tetragonal TcCuO4 (I4_1/a) was studied in r2SCAN+U, where its formation energy equals -1.33 eV per atom.
Sc18Sn4N17 (R-3m) was studied in r2SCAN+rVV10, where its formation energy equals -1.98 eV per atom.
Within DFT (r2SCAN), C11b Ni2Ta is found to have a formation energy of -0.32 eV per atom.
RbC8Te (C2/m) was studied in r2SCAN+rVV10, where its formation energy equals -0.14 eV per atom.
La8PdTa6WO32 (P1) was studied in r2SCANh, where its formation energy equals -3.28 eV per atom.
orthorhombic Zn3Pd4La2 (Cmce) was studied in DFT (r2SCAN), where its formation energy equals -0.73 eV per atom.
hexagonal SnY3N (P6_3/mmc) was studied in DFT (r2SCAN), where its formation energy equals -1.17 eV per atom.
Within r2SCAN+rVV10, GeSi11C12 (Pm) is found to have a formation energy of -0.26 eV per atom.
Within DFT (r2SCAN), ZnBeSe2 (Pmn21) is found to have a formation energy of -0.86 eV per atom.
tetragonal Nb3Ge (triniobium germanide) (P4_2/n) was studied in DFT (r2SCAN), where its formation energy equals -0.38 eV per atom.
Within DFT (PBEsol), monoclinic Na2KSbO4 (P2/c) is found to have a formation energy of -1.67 eV per atom.
Within r2SCAN+rVV10, cubic La3CaN (Pm-3m) is found to have a formation energy of -0.55 eV per atom.
LiMg7Mo16O32 (P1) was studied in r2SCAN+U, where its formation energy equals -2.22 eV per atom.
Within r2SCANh, trigonal ordered CdTe0.5S0.5 (P3m1) is found to have a formation energy of -0.68 eV per atom.
triclinic SnGdI8O23Cl (P1) was studied in r2SCAN+rVV10, where its formation energy equals -0.70 eV per atom.
In the lab, AlFe0.5Ni0.5 (alloy, Pm-3m) shows a formation enthalpy of -89 kJ/mol (high-temperature direct synthesis calorimetry). Within DFT (r2SCAN), cubic Al2NiFe (Fm-3m) is found to have a formation energy of -0.45 eV per atom.